In2GaP3 [C2/m] by HSE06 hybrid DFT (remark: doubtful: it includes the strain energy of another functional's geometry) -> enthalpy of formation -0.01 eV per atom
potassium oxide [Pnma] by LAK (remark: doubtful: it includes the strain energy of another functional's geometry) -> enthalpy of formation -1.21 eV per atom; vs expt.: K2O (cubic, Fm-3m): formation enthalpy = -363 kJ/mol
ordered ZnS0.25Se0.75 [Pmn2_1] by DFT-LDA (remark: doubtful: it includes the strain energy of another functional's geometry) -> enthalpy of formation -0.70 eV per atom
Na2LiCoH6 [P-3m1] by DFT (PBEsol) -> enthalpy of formation -0.32 eV per atom
Zr5Al4 [P6_3/mcm] by PET-OMat-S (machine-learned potential) -> enthalpy of formation -0.43 eV per atom; vs expt.: formation enthalpy = -468 kJ/mol (Knudsen effusion)
sodium selenate [Cmcm] by DFT (PBEsol) -> enthalpy of formation -1.40 eV per atom; vs expt.: Na2SeO4 (orthorhombic, Fddd): formation enthalpy = -1080 kJ/mol, or -1.599 eV/atom (298 K)
HfZr2Ru4Ge4 [Immm] by HSE06 hybrid DFT -> enthalpy of formation -0.71 eV per atom
Ba2Ag2ZnO2Se2 [I4/mmm] by r²SCAN+D3(BJ) -> enthalpy of formation -1.61 eV per atom